DFT results

| formula | space group | case | experimental value | method | remark | work function [eV] |
|---|---|---|---|---|---|---|
| fcc Pd | - | (111) facet, 6.7 Å slab | work function = 5.55 eV ((111) face) | PW91 | - | 5.36 |
| VMoGe$_4$ | P2$_1$/m, No. 11 | (100) facet, 18.9 Å slab | - | DFT-PBE | - | 4.58 |
| AgAl | P$\bar{6}$m2, No. 187 | (11$\bar{2}$0) facet, 5.8 Å slab | - | revPBE+D3(BJ) | - | 3.91 |
| GaPb$_2$Sn$_2$ | P2/c, No. 13 | (100) facet, 18.3 Å slab | - | DFT-PBE | - | 3.90 |
| FeB-type LaSi | Pnma, No. 62 | (001) facet, 8.9 Å slab | - | PBE+D3(BJ) | - | 3.26 |
| bcc Ta | - | (110) facet, 9.3 Å slab | work function = 4.8 eV (bcc, (110) face) | BLYP | - | 4.33 |
| ThCr2Si2-type BaCo$_2$As$_2$ | I4/mmm, No. 139 | (101) facet, 11.4 Å slab | - | DFT-PBE | - | 3.96 |
| PtPb | - | (10-10) film, about 11 Å thick, with Bi for the outermost Pb | - | rVV10 | - | 4.40 |
| HfWN$_2$ | P$\bar{6}$m2, No. 187 | (11$\bar{2}$0) facet, 8.8 Å slab | - | DFT-PBEsol | - | 4.26 |
| GeSb$_2$Te$_4$ | - | neutral antimony vacancy defect (site 2 of 2) in a sheet, supercell of 28 atoms | - | DFT-PBE | doubtful | 5.16 |
| fcc Au | - | (111) facet, 7.2 Å slab | work function = 5.3 eV (single crystal, (111) face) | DFT-PBE | - | 5.18 |
| fcc Cu | - | (001) facet, 7.1 Å slab | work function = 4.6 eV (single crystal, (001) face) | DFT (LDA) | - | 4.93 |